DFT results

Measurements on unstrained Ge2SSe (alloy, Pnma) find a smallest direct gap of 1.38 eV (polarised absorption and photoreflectance). With PBE0@PBE, we obtain for Ge$_2$SSe [Pmn2$_1$, No. 31] (-0.5% isotropic strain within the (010) plane) a computed smallest direct gap of 2.284 eV.
With HSE06@PBE, we obtain for HfZr$_2$GeO$_8$ [I$\bar{4}$, No. 82] (-0.5% isotropic strain within the (001) plane) a computed smallest direct gap of 6.417 eV.
With MACE-MPA-0 (machine-learned potential), we obtain for CsTlI2 [P4/mmm] an elastic stiffness c44 of 3.91 GPa, a ν$_H$ of 0.294, an isotropic aggregate V$_P$ of 1.927 km s⁻¹, an aggregate shear-wave velocity V$_S$ of 1.041 km s⁻¹ and a Debye temperature Θ$_D$ from the average sound velocity of 97.58 K.
Calculations on a 2D slab of GeSb$_2$Se$_4$ with rev-vdW-DF2 (remark: doubtful) yield a VBM depth below vacuum of 5.05 eV.
Experiment gives unstrained Ag (P63/mmc) a volume of 17.81 Å³/atom (diffraction). With revPBE+D3(BJ), we obtain for hcp elemental silver (-1% isotropic strain within the (0001) plane) a V/N of 16.5 A^3/atom.
With r²SCAN, we obtain for elpasolite Cs2LiLaCl6 [Fm-3m] (+0.75% shear strain between [001] and [110]) (remark: without LO-TO splitting) an ω$_{max}$(Γ) of 275 cm-1.
With PET-OMAD-S (machine-learned potential), we obtain for Al$_6$SiGe [P$\bar{6}$m2, No. 187] (-1.5% [1$\bar{1}$00] uniaxial strain) a V/N of 16.1 A^3/atom.
When SiO2 (amorphous) is measured, the electron mass is 0.5 m_e (film, tunnelling effective mass, thermally grown thin oxide, Fowler-Nordheim tunnelling). Calculations on α-quartz SiO2 [P3221] (+3% uniaxial strain along [0001], other dimensions held) with GGA-PBE yield an effective mass of electrons of 0.51 m_0.
Measurements on BiSbSe2Te (alloy, R-3m) find a band gap of 0.26 eV (5 K, onset of infrared transmittance). With GW (G0W0@PBE), we obtain for BiSbSe2Te [R3m] a computed band gap of 0.57 eV.
With PET-OMat-S (machine-learned potential), we obtain for SiGe$_{15}$ [P3m1, No. 156] a V/N of 23.7 A^3/atom.
Calculations on the yttrium gallium oxide YGaO$_3$ [C2/m, No. 12] with GGA-PBE yield a crystal density of 4.949 g/cm³, an average nearest-neighbour interatomic distance of 1.939 Å, an a of 13.45 Å, a b of 3.386 Å, a unit-cell edge length c of 6.186 Å and a lattice angle β of the conventional cell of 100.0 degrees.
With WC, we obtain for the hafnium titanium oxide Hf$_3$TiO$_8$ [Pmm2, No. 25] (remark: doubtful: it includes the strain energy of another functional's geometry) a formation energy from the elements of -3.52 eV atom⁻¹.
Calculations on Al$_4$Sb$_3$P [P$\bar{4}$3m, No. 215] (uniaxial [111] strain of +3%, laterally clamped) with GLLB-SC yield a hole effective mass (harmonic mean over directions) of 0.236 m_0.
With GGA-PBE, we obtain for CaHfO$_2$S [P4/mmm, No. 123] (at a pressure of 6 GPa) a wavenumber of the lowest-lying optical phonon at the Brillouin zone centre (negative if imaginary) of -219.9 cm-1.
Calculations on Pb$_3$In$_2$O$_5$F$_2$ [I4/mmm, No. 139] with GGA-PBEsol yield an a of 4.160 Å, a unit-cell edge length c of 21.62 Å, a crystal density of 8.603 g/cm³ and an average nearest-neighbour interatomic distance of 2.265 Å.
Calculations on a 2D slab of PbTiCl$_3$I$_3$ (+1.6% in-plane biaxial strain) with PW91 yield a computed band gap of 1.38 eV.